Calculated properties

We ran DFT-PBEsol on tetragonal Al$_{5}$Mn$_{2}$Sc in #139 and found that its maximum atomic magnetic moment μ$_{max}$ is 2.15 Bohr magnetons, its μ_0M_s is 0.00 T, its magnitude of the spin polarisation of the Fermi-level density of states is 0.00 % and its FM stabilisation energy against the most favourable competing order is -16 meV per magnetic atom.

When Co13Pt3 in P-6m2 is calculated with DFT (r2SCAN), the maximum atomic magnetic moment μ$_{max}$ is 2.06 Bohr magnetons, the μ_0M_s is 1.59 T, the magnitude of the spin polarisation of the Fermi-level density of states is 68 % and the FM stabilisation energy against the most favourable competing order is 124 meV per magnetic atom.

We ran DFT (r2SCAN) on La6NbO12 in R-3 and found that its maximum atomic magnetic moment μ$_{max}$ is 0.15 Bohr magnetons, its μ_0M_s is 0.04 T and its FM stabilisation energy against the most favourable competing order is 11 meV per magnetic atom.

We ran DFT (r2SCAN) on FeGa4 in Im-3m and found that its maximum atomic magnetic moment μ$_{max}$ is 1.91 Bohr magnetons, its μ_0M_s is 0.25 T, its magnitude of the spin polarisation of the Fermi-level density of states is 66 % and its FM stabilisation energy against the most favourable competing order is 216 meV per magnetic atom.

When hexagonal Sn$_{6}$Fe$_{6}$Lu in #191 is calculated with DFT (r2SCAN), the maximum atomic magnetic moment μ$_{max}$ is 2.71 Bohr magnetons, the μ_0M_s is 0.00 T, the magnitude of the spin polarisation of the Fermi-level density of states is 0.00 % and the FM stabilisation energy against the most favourable competing order is -9 meV per magnetic atom.

When orthorhombic Ce2FeO5 in Pnma, no. 62 is calculated with r2SCAN+U, the maximum atomic magnetic moment μ$_{max}$ is 3.78 Bohr magnetons, the μ_0M_s is 0.00 T and the FM stabilisation energy against the most favourable competing order is -38 meV per magnetic atom.

We ran DFT (r2SCAN) on orthorhombic FeCoLa$_{2}$Sr$_{2}$O$_{8}$ in #38 and found that its maximum atomic magnetic moment μ$_{max}$ is 3.69 Bohr magnetons, its μ_0M_s is 0.00 T and its FM stabilisation energy against the most favourable competing order is -22 meV per magnetic atom.

When triclinic WFeLaCaO$_{6}$ in #1 is calculated with r2SCAN+U+rVV10, the maximum atomic magnetic moment μ$_{max}$ is 3.41 Bohr magnetons, the μ_0M_s is 0.00 T and the FM stabilisation energy against the most favourable competing order is -30 meV per magnetic atom.

When orthorhombic Ni$_{4}$MgNdH$_{4}$ in #31 is calculated with DFT (r2SCAN) (remark: 4f moments left out), the maximum atomic magnetic moment μ$_{max}$ is 0.35 Bohr magnetons, the μ_0M_s is 0.00 T, the magnitude of the spin polarisation of the Fermi-level density of states is 0.00 % and the FM stabilisation energy against the most favourable competing order is -8 meV per magnetic atom.

We ran DFT (r2SCAN) on GdFeO3-type MnBiO$_{3}$ and found that its maximum atomic magnetic moment μ$_{max}$ is 3.43 Bohr magnetons, its μ_0M_s is 0.79 T, its magnitude of the spin polarisation of the Fermi-level density of states is 100 % and its FM stabilisation energy against the most favourable competing order is 26 meV per magnetic atom. In the lab, MnBiO3 (monoclinic distorted perovskite, C2/c) shows a saturation moment per atom of 0.784 μB (magnetization). In the lab, MnBiO3 (monoclinic perovskite, C2) shows an ordered moment of 3.2 μB (for Mn, 20 K, neutron powder diffraction).

We ran DFT (r2SCAN) on rhombohedral Fe$_{8}$MnZr$_{3}$ in #160 and found that its maximum atomic magnetic moment μ$_{max}$ is 3.71 Bohr magnetons, its μ_0M_s is 1.28 T, its magnitude of the spin polarisation of the Fermi-level density of states is 11 % and its FM stabilisation energy against the most favourable competing order is 78 meV per magnetic atom.

When rhombohedral Pt$_{4}$Ce$_{3}$ in #148 is calculated with DFT (r2SCAN) (remark: the magnetic order is undecided), the maximum atomic magnetic moment μ$_{max}$ is 0.86 Bohr magnetons, the μ_0M_s is 0.22 T, the magnitude of the spin polarisation of the Fermi-level density of states is 62 % and the FM stabilisation energy against the most favourable competing order is 4 meV per magnetic atom.

When triclinic MnZn$_{3}$Hg$_{8}$Se$_{12}$ in #1 is calculated with r2SCAN+rVV10, the maximum atomic magnetic moment μ$_{max}$ is 4.23 Bohr magnetons, the μ_0M_s is 0.00 T and the FM stabilisation energy against the most favourable competing order is -4 meV per magnetic atom.

When YMn2C2 in P-3m1 is calculated with DFT (r2SCAN), the maximum atomic magnetic moment μ$_{max}$ is 2.81 Bohr magnetons, the μ_0M_s is 0.00 T, the magnitude of the spin polarisation of the Fermi-level density of states is 0.00 % and the FM stabilisation energy against the most favourable competing order is -79 meV per magnetic atom.

We ran DFT (r2SCAN) on tetragonal Al$_{16}$Fe$_{3}$Y$_{4}$ in #123 and found that its maximum atomic magnetic moment μ$_{max}$ is 1.84 Bohr magnetons, its μ_0M_s is 0.00 T, its magnitude of the spin polarisation of the Fermi-level density of states is 0.00 % and its FM stabilisation energy against the most favourable competing order is -67 meV per magnetic atom.

We ran DFT (r2SCAN) on tetragonal Co$_{8}$LaSi$_{5}$ in #140 and found that its maximum atomic magnetic moment μ$_{max}$ is 1.63 Bohr magnetons, its μ_0M_s is 0.60 T, its magnitude of the spin polarisation of the Fermi-level density of states is 70 % and its FM stabilisation energy against the most favourable competing order is 4 meV per magnetic atom.

When rhombohedral RuAg$_{2}$Br$_{6}$ in #148 is calculated with r2SCAN+rVV10, the maximum atomic magnetic moment μ$_{max}$ is 1.08 Bohr magnetons, the μ_0M_s is 0.10 T, the magnitude of the spin polarisation of the Fermi-level density of states is 100 % and the FM stabilisation energy against the most favourable competing order is 6 meV per magnetic atom.

We ran DFT (r2SCAN) on Dy3Co2In2 in Cmmm (remark: 4f moments left out) and found that its maximum atomic magnetic moment μ$_{max}$ is 1.48 Bohr magnetons, its μ_0M_s is 0.00 T, its magnitude of the spin polarisation of the Fermi-level density of states is 0.00 % and its FM stabilisation energy against the most favourable competing order is -201 meV per magnetic atom.

When Ni7Pt4 in P-1 is calculated with DFT (r2SCAN), the maximum atomic magnetic moment μ$_{max}$ is 0.95 Bohr magnetons, the μ_0M_s is 0.60 T, the magnitude of the spin polarisation of the Fermi-level density of states is 64 % and the FM stabilisation energy against the most favourable competing order is 144 meV per magnetic atom.

We ran DFT (r2SCAN) on orthorhombic ZnCoZr in #74 and found that its maximum atomic magnetic moment μ$_{max}$ is 1.68 Bohr magnetons, its μ_0M_s is 0.22 T, its magnitude of the spin polarisation of the Fermi-level density of states is 4 % and its FM stabilisation energy against the most favourable competing order is 46 meV per magnetic atom.

When triclinic Ag$_{16}$Cu$_{8}$RuO$_{32}$P$_{7}$ in #1 is calculated with DFT (r2SCAN) (remark: the magnetic order is undecided), the maximum atomic magnetic moment μ$_{max}$ is 0.40 Bohr magnetons, the μ_0M_s is 0.01 T and the FM stabilisation energy against the most favourable competing order is 0.0 meV per magnetic atom.

We ran DFT (r2SCAN) on rhombohedral AlFe$_{8}$Ta$_{2}$Ti in #160 and found that its maximum atomic magnetic moment μ$_{max}$ is 2.44 Bohr magnetons, its μ_0M_s is 1.11 T, its magnitude of the spin polarisation of the Fermi-level density of states is 5 % and its FM stabilisation energy against the most favourable competing order is 92 meV per magnetic atom.

We ran r2SCAN+rVV10 on trigonal ZrMnI$_{6}$ in #163 and found that its maximum atomic magnetic moment μ$_{max}$ is 4.52 Bohr magnetons, its μ_0M_s is 0.00 T and its FM stabilisation energy against the most favourable competing order is -1 meV per magnetic atom.

We ran r2SCAN+rVV10 on hexagonal Ga$_{3}$Ti$_{5}$ in #193 and found that its maximum atomic magnetic moment μ$_{max}$ is 0.46 Bohr magnetons, its μ_0M_s is 0.16 T, its magnitude of the spin polarisation of the Fermi-level density of states is 42 % and its FM stabilisation energy against the most favourable competing order is 7 meV per magnetic atom.